Task: estimate the PBEsol result for V2Zr3CN4 in #156.
Answer: density 6.857 g/cm³, mean distance to the nearest neighbour 2.184 Å, lattice constant a 2.978 Å, lattice constant c 13.99 Å and mean distance from the Zr site to its 6 nearest neighbours 2.277 Å

Q: What does LDA give for Cu3CdRh2 in #65?
A: The volume is 13 Å³ per atom.

Task: estimate the r²SCAN result for Ni2SrAs2 in #139 (+3% biaxial strain in the (100) plane).
Answer: lowest optical phonon at the zone centre (negative if imaginary) -38.98 cm⁻¹

Q: What does PBEsol give for SnGe3C8 in P3m1?
A: The bulk modulus is 192 GPa.

Q: What does PET-MAD-S 1.6 (machine-learned potential) give for Cs4Ca4SbPAs2 in I4mm?
A: The volume is 38 Å³ per atom.

Task: estimate the EV93 result for Ga4C3 in #166 (+0.8% biaxial strain in the (0001) plane).
Answer: calculated smallest direct gap 1.206 eV

Q: What does r²SCAN give for MgAg2SiO4 in #12?
A: The electron effective mass is 0.42 electron masses.

Task: estimate the LDA result for half-Heusler CoMnTe (-1.5% uniaxial strain along [111]).
Answer: magnetic moment 1.3 μB per atom

Q: What does r²SCAN give for ordered Sn0.4375Si0.5625 in #160 (on the lattice of Ge7Si9)?
A: The density of states within about 0.4 eV of the Fermi level is 0.141 states/eV per atom.

Q: What does HSE06 give for AgAlIn2 in Amm2 (remark: doubtful: it includes the strain energy of another functional's geometry)?
A: The formation energy is 0.1 eV per atom.

Task: estimate the HSE06 result for AlRbBr5Cl in #1 (remark: doubtful: it includes the strain energy of another functional's geometry).
Answer: energy of mixing from RbAlBr6 and RbAlCl6 in the P1 structure -21.20 meV/atom

Task: estimate the PBEsol result for SnCoLa2 in #160 (remark: doubtful: the average over energy may be far from the value at the Fermi level itself, and can even change the other way).
Answer: density of states within about 0.2 eV of the Fermi level 0.896 states/eV per atom

Task: estimate the GFN1-xTB (tight binding) result for MnP-type NiSi in #62 (+2% uniaxial strain along [100]) (remark: doubtful: it relaxed to a cell whose proportions differ from the given one's by over 8%).
Answer: volume 14 Å³ per atom
When unstrained NiSi (Pnma) is measured, the volume is 12.15 Å³/atom (diffraction).

Task: estimate the MS2 result for Ba2SnS3 in C2/c (remark: doubtful: it includes the strain energy of another functional's geometry).
Answer: formation energy -1.7 eV per atom

Q: What does MACE-MPA-0 (machine-learned potential) give for Al2PtRh in #47 (remark: without LO-TO splitting)?
A: The highest zone-center phonon is 340 cm⁻¹.

Task: estimate the PBEsol result for TiV2CN2 in I4mm.
Answer: formation energy -1.2 eV per atom